First-principles data

PBEsol predicts that ZrAl$_2$ (space group P6/mmm) (under uniaxial strain of -3% in the [1$\bar{1}$00] direction) has a volume per atom of 17.4 Å³ per atom.
r2SCAN predicts that HfWPt$_4$ (space group Pmmm) has a volume per atom of 15.9 Å³ per atom.
HSE06 gives YHfAg (space group P21/m) a volume per atom of 23.7 Å³ per atom.
PBEsol predicts that Na$_2$N$_3$Br (space group P4/mbm) has a volume per atom of 16.9 Å³ per atom.
HSE06 gives CaB$_2$TiO$_6$ (space group R$\bar{3}$c) a volume per atom of 10.5 Å³ per atom.
BEEF-vdW gives Cs2BaSrCl6 (space group P4/m) a volume per atom of 39.9 Å³ per atom.
PET-OMat-S (machine-learned potential) predicts that HfTi3Si2C6 (space group P3m1) has a volume per atom of 12.8 Å³ per atom.
PBEsol gives AlTe (space group Fm$\bar{3}$m) (under uniaxial strain of +0.75% in the [001] direction) a volume per atom of 24.4 Å³ per atom.
MACE-MPA-0 (machine-learned potential) predicts that W$_3$Al$_5$ (space group Pmmm) has a volume per atom of 15.2 Å³ per atom.
Measurements on C4N6 (Cmce) at ambient pressure find a volume of 14.21 Å³/atom (150 K, diffraction). r2SCAN+D3(BJ) predicts that C$_4$N$_6$ (space group Cmce) (4 GPa) has a volume per atom of 11.3 Å³ per atom.
Experimentally, MnTe (P63/mmc) has a volume of 25.20 Å³/atom (diffraction). HSE06 gives MnTe (space group Cmc2$_1$) a volume per atom of 32.5 Å³ per atom.
r2SCAN+rVV10 predicts that WTaNbMo3 (space group Cmm2) has a volume per atom of 16.2 Å³ per atom.